Computed values

[DFT (r2SCAN)] Hf3PdO (space group Cmcm): volume = 16.4 Å³ per atom
[PET-OMat-S (machine-learned potential)] Ni2In (space group Fd-3m): elastic Debye temperature = 280.1 K
[DFT-PBEsol] Sr2CuInO3S (space group P4/nmm): calculated smallest direct gap = 0.753 eV [lab value: band gap = 2.29 eV (powder, diffuse reflectance)]
[rVV10] CClN (space group P4/nmm): energy of formation = 0.22 eV per atom
[DFT-PBEsol] WNI, two-dimensional (2D) nanosheet: work function = 3.39 eV
[hybrid DFT (HSE06)] AgNa4Cl5 (space group Immm), on the lattice of KNa4Cl5: calculated smallest direct gap = 4.432 eV, shear modulus (Hill average) = 8.28 GPa, Young's modulus (Hill average) = 21.42 GPa, Poisson's ratio (Hill average) = 0.294, longitudinal speed of sound in a polycrystal = 3.334 km/s, transverse speed of sound in a polycrystal = 1.802 km/s
[DFT-PBEsol] SrEuAu4Sn4 (space group P4mm): spin polarisation near the Fermi level = 54.82 %, largest spin moment on one atom = 6.566 μB
[DFT (r2SCAN)] Mn2FePb3 (space group Cmmm) (remark: doubtful): elastic Debye temperature = 207.4 K
[DFT (r2SCAN)] Hf4CrC2N3 (space group I4mm) (remark: not the ground state): energy of formation = -1.42 eV per atom
[DFT (r2SCAN)] AgAl2S4 (space group P-42m), +0.5% biaxial strain in the (001) plane: strain normal to the (001) plane = -0.481 %
[HSE06+D3] ordered Ga0.875Al0.125S (space group P3m1), +1% biaxial strain in the (0001) plane: calculated smallest direct gap = 2.599 eV, hole mass (harmonic mean over directions) = 0.686 m_e, energy relative to the unstrained cell = 1.750 meV/atom, mean in-plane stress, positive in tension = 1.374 GPa
[DFT-PBEsol] CuHg2InS4 (space group Cm), -3.6% biaxial strain in the (100) plane: volume = 22.0 Å³ per atom
[DFT-PBEsol] MnCo2PtNi4 (space group P4/mmm): volume = 11.2 Å³ per atom
[DFT-PBEsol] Li2CdGeS3Se (space group Cm): shear modulus (Hill average) = 16.82 GPa, Young's modulus (Hill average) = 44.49 GPa, Poisson's ratio (Hill average) = 0.323, longitudinal speed of sound in a polycrystal = 4.219 km/s, transverse speed of sound in a polycrystal = 2.158 km/s
[DFT (r2SCAN)] FeNi2Ga (space group P4/mmm): net moment = 0.98 μB per atom [lab value: FeNi2Ga (orthorhombic martensite): saturation moment per atom = 0.792 μB (5 K)]
[evGW0@r2SCAN] Sn5S2SeTe2 (space group I4mm): reflectance at 589 nm = 56.69 %, refractive index at 589 nm = 4.129, extinction coefficient at 589 nm = 3.439, refractive index at 193 nm = 1.142, extinction coefficient at 193 nm = 1.972
[N12] PdTeO3 (space group P21/m), +2% biaxial strain in the (001) plane, other dimensions held: calculated band gap = 0.64 eV
[DFT (r2SCAN)] MgLa3O (space group Pm-3m), -2% uniaxial strain along [001]: volume = 26.6 Å³ per atom
[DFT-PBEsol] ordered Mo0.5W0.5Cr5 (space group P-1): volume = 11.9 Å³ per atom
[DFT (r2SCAN)] C12H30I4N2 (space group C2/m): lattice constant a = 26.05 Å, density = 2.031 g/cm³, mean distance to the nearest neighbour = 1.264 Å, β of the conventional cell = 96.48 °, shortest distance from N to its first shell of neighbours = 1.495 Å, longest distance from N to its first shell of neighbours = 1.514 Å [lab value: a = 25.963, b = 7.559, c = 5.826 Å (single crystal, 295 K, single-crystal X-ray diffraction, on the paper's own axes)]
[rVV10] C7H11NO4 (space group P2_1), at 1 GPa: hole mass (harmonic mean over directions) = 3.199 m_e
[hybrid DFT (HSE06)] Ca2Sb3AsP2 (space group P1), on the lattice of Ba2Sb3AsP2: calculated smallest direct gap = 0.746 eV
[DFT-PBEsol] LiLa2CuO2S2 (space group P-4m2): elastic Debye temperature = 374.4 K
[DFT (r2SCAN)] BaSr2MgP2O (space group I4mm): mean electron mass = 0.36 electron masses